Computed values

We ran optB86b-vdW on Nd3Ni13B2 in P6/mmm (remark: 4f moments left out) and found that its local spin moment on Ni is 0.25 Bohr magnetons. We ran OFR2 on CuFeS2 in I-42d and found that its a-axis length is 5.210 angstrom and its c lattice constant is 10.257 angstrom. Experimentally, it has a = 5.25 Å (chalcopyrite). When perovskite potassium nickel trifluoride is calculated with PBE+U, the c33 is 132 GPa, the c44 is 34.1 GPa and the c66 is 34.1 GPa. We ran r2SCAN on Hf5Sn3 in P63/mcm and found that its volume is 21.8 Å3/atom. As measured, it has a volume of 21.79 Å³/atom (diffraction).